1. AgAs$_{2}$ (space group #58): PET-OMAD-S (machine-learned potential) (remark: doubtful: it relaxed to a cell whose proportions differ from the given one's by over 8%) mean atomic volume 20.7 Å3/atom
2. In7Mo (space group Im-3m): DFT (PBE) (remark: not the ground state) mean atomic volume 24.3 Å3/atom
3. Ta2AsP (space group Imm2): PET-OMat-S (machine-learned potential) mean atomic volume 16.7 Å3/atom
4. WMoO6 (space group Amm2): DFT (PBEsol) mean atomic volume 14.0 Å3/atom
5. Hf$_{2}$GeSiO$_{8}$ (space group #82): DFT (PBEsol) mean atomic volume 9.9 Å3/atom
6. luzonite-type InGa$_{3}$P$_{4}$: DFT (PBEsol) mean atomic volume 21.3 Å3/atom
7. Ru$_{3}$HgB (space group #221): SevenNet-0 (machine-learned potential) mean atomic volume 14.4 Å3/atom
8. layered perovskite Sr$_{2}$VO$_{4}$: DFT (PBEsol) mean atomic volume 12.9 Å3/atom [expt.: volume = 13.22 Å³/atom (diffraction)]